Calculated properties

## Zr<sub>3</sub>C<sub>2</sub> (zirconium carbide) in P-3m1, trigonal
GGA-PBEsol results
atomic volume: 15.3 Å3/atom

## Al<sub>3</sub>BP<sub>4</sub> in P-4m2, tetragonal
GGA-PBEsol results
K<sub>0</sub>: 99 GPa

## B19 TiPd, biaxially strained by -1.2% in the (100) plane
BEEF-vdW results
lowest zone-center optical phonon frequency (negative if imaginary): 65.27 cm^-1

## intermetallic TaPt<sub>6</sub>Sn in P4/mmm, tetragonal
MACE-MPA-0 (machine-learned potential) results
lowest zone-center optical phonon frequency (negative if imaginary): 56.93 cm^-1

## intermetallic MoIr in P-6m2, hexagonal
optB88-vdW results
in-plane ρ<sub>0</sub> × λ (⊥ c): 5.861 10⁻¹⁶ Ω m²
ρ<sub>0λ</sub> along c: 5.595 10⁻¹⁶ Ω m²

## SrGa<sub>2</sub>O<sub>4</sub> (strontium gallium oxide) in P2<sub>1</sub>, monoclinic
vdW-DF2 results
atomic volume: 15.7 Å3/atom
expt.: SrGa2O4 (P21/c): volume 14.42 Å³/atom (diffraction)

## PtMoTe<sub>4</sub> (platinum molybdenum telluride) in P-6m2, hexagonal
rMS-RPBEl results
calculated E<sub>g</sub>: 0.00 eV

## LaBiO<sub>4</sub> (lanthanum bismuth oxide) in C2/c, monoclinic
r²SCAN+D4 results
lowest zone-center optical phonon frequency (negative if imaginary): 93.64 cm^-1
average high-frequency dielectric constant: 5.039
static refractive index n(0) averaged over directions: 2.245

## intermetallic W<sub>2</sub>MoPt in P4/mmm, tetragonal
SOGGA results
formation energy from the elements: -0.05 eV per atom

## ordered Ba<sub>0.8</sub>Ca<sub>0.2</sub>S in R-3m, rhombohedral
GGA-PBEsol results
lowest zone-center optical phonon frequency (negative if imaginary): 46.97 cm^-1
average high-frequency dielectric constant: 5.099
static refractive index n(0) averaged over directions: 2.258
optical anisotropy Δn (n<sub>e</sub> − n<sub>o</sub>): 0.010

## YAuOS in Cmme
GGA-PBEsol results
Hill-averaged shear modulus G<sub>H</sub>: 38.05 GPa
aggregate Young's modulus Y (VRH): 100.9 GPa
VRH Poisson's ratio: 0.326
polycrystalline longitudinal sound velocity: 4.263 km/s
transverse elastic wave velocity in the polycrystal: 2.167 km/s

## ordered Mg<sub>0.5</sub>Zn<sub>1.5</sub>Cu in P6/mmm, hexagonal
GGA-PBEsol results
K<sub>0</sub>: 99 GPa

## Ge3S4Te2 in P-3m1
LDA (VWN) results
density of states within about 0.2 eV of the Fermi energy: 0.453 states/eV per atom

## Ga2Te3 in Imm2
HSE results
calculated E<sub>g</sub>: 0.97 eV
expt.: Ga2Te3 (sphalerite type, F-43m): band gap 1.1 eV

## WMo2STe5 in Cm
rVV10 results
atomic volume: 25.5 Å3/atom

## Lu<sub>2</sub>InF<sub>7</sub> (lutetium indium fluoride) in Cmmm, orthorhombic
GGA-PBEsol results
effective mass of electrons: 0.95 mₑ

## NaMnSb (sodium manganese antimonide) in P4/nmm, tetragonal, [100] axis strained uniaxially by -1.5%
B3LYP results
atomic volume: 27.6 Å3/atom

## LaIn2Ge2 in P-3m1
r²SCAN results
room-temperature resistivity: 65.2 micro-ohm cm

## ordered BiSbSe<sub>0.5</sub>S<sub>0.5</sub>Te<sub>2</sub> in P2/m, monoclinic
r²SCAN+D3(BJ) results
effective mass of electrons: 0.10 mₑ

## ordered LaSn<sub>0.25</sub>Ge<sub>0.75</sub> in Cm, monoclinic
HSE12s results
atomic volume: 28.3 Å3/atom

## ordered K<sub>0.5</sub>Rb<sub>0.5</sub>LiTe in P4mm, tetragonal
PET-OMAD-S (machine-learned potential) results
atomic volume: 30.3 Å3/atom

## Sr3PbO4 in I4mm
SCAN results
remark: doubtful: it includes the strain energy of another functional's geometry
energy of mixing ΔE<sub>mix</sub> (reference states: PbO and SrO, both in space group P4/nmm): -15.33 meV atom⁻¹

## intermetallic TiNbMoAl in P4mm, tetragonal
r²SCAN results
formation energy from the elements: -0.32 eV per atom

## MgAgAs-type ScAuSn
MACE-MPA-0 (machine-learned potential) results
atomic volume: 23.2 Å3/atom
expt.: volume 22.04 Å³/atom (diffraction)